First-principles data

Within PBE+U, Eu2Mn12P7 [P-6, No. 174] is found to have a formation energy of -0.57 eV per atom. InScSn [F-43m, No. 216] was studied in DFT-PBE, where its lowest optical phonon at the zone centre (negative if imaginary) equals 98.07 cm⁻¹. Within PBEsol+SOC, AgLiP2Y [Pmmm, No. 47] is found to have a density of states within about 0.2 eV of the Fermi level of 0.378 states/eV per atom. ReO3-type F3Fe [Pm-3m, No. 221] (under biaxial strain of +1.6% in the (001) plane, other dimensions fixed) was studied in DFT-PBEsol, where its largest spin moment on one atom equals 3.937 μB, its energy relative to the unstrained cell equals 5.265 meV/atom and its mean in-plane stress, positive in tension equals 3.708 GPa. Measurements on unstrained F3Fe (Fd-3m) find an ordered moment of 3.32 μB (for Fe, by neutron scattering). GaGe2S5Sb [P3m1, No. 156] was studied in DFT (LDA) (remark: doubtful: it includes the strain energy of another functional's geometry), where its formation energy equals -0.42 eV per atom. Within DFT-PBEsol, cubic HfO3Pb [Pm-3m, No. 221] is found to have a volume of 14.0 Å³ per atom. Measurements on HfO3Pb (Pbam) find a volume of 14.12 Å³/atom (diffraction). Within CHGNet 0.3.0 (machine-learned potential), MgS5Zn4 [R3m, No. 160] (-2.4% strain applied along the [11-20] axis) is found to have an energy relative to the unstrained cell of 2.258 meV/atom and a uniaxial stress, positive in tension of -1.348 GPa. HfO6RuSr2 [I4/m, No. 87] (+2% (100) biaxial strain) was studied in LAK, where its density of states within about 0.2 eV of the Fermi level equals 0.136 states/eV per atom, its spin polarisation near the Fermi level equals -100 % and its largest spin moment on one atom equals 1.483 μB. Within DFT-PBEsol, NbO4Ti [Pca21, No. 29] (-1.2% (100) biaxial strain) is found to have a magnetic moment of 0.11 μB per atom. Within DFT-PBE, CdTe2Zn [R3m, No. 160] (-1.2% (0001) biaxial strain) is found to have an electron effective mass of 0.06 electron masses. MgS4Zn3 [P3m1, No. 156] (+1% (0001) biaxial strain) was studied in DFT-PBEsol, where its energy relative to the unstrained cell equals 1.520 meV/atom and its mean in-plane stress, positive in tension equals 1.333 GPa. Within DFT-PBEsol, CV2 [P-3m1, No. 164] (+0.75% (0001) biaxial strain) is found to have a lowest optical phonon at the zone centre (negative if imaginary) of 222.8 cm⁻¹.